First-principles data

crystal, symmetry, case, method, remark, highest optical phonon frequency at Γ [1/cm], observed
RbBr, F-43m, -, GGA-PBEsol, without LO-TO splitting, 93, "RbBr (Fm-3m): highest zone-centre phonon 88 cm⁻¹ (film, far-infrared transmission)"
Hf2SnSiO8, I-4m2, -, SevenNet-l3i5 (machine-learned potential), without LO-TO splitting, 912, -
LiNaBr₂, P4/mmm, -, PET-OMAD-S (machine-learned potential), without LO-TO splitting, 319, -
cubic GeTiO₃, -, -, SCAN, without LO-TO splitting, 577, -
NbMo2Se4, C2/m, -, SevenNet-l3i5 (machine-learned potential), without LO-TO splitting, 257, -
NiAs-type MoN, -, "-4.5% uniaxial strain along [1-100], other dimensions held", PET-OMAD-S (machine-learned potential), without LO-TO splitting, 694, -
AgCuPdSb, F-43m, -, PET-MAD-S 1.6 (machine-learned potential), without LO-TO splitting, 129, -
RuCoAl₂, P4/mmm, -, PET-OMat-S (machine-learned potential), without LO-TO splitting, 365, -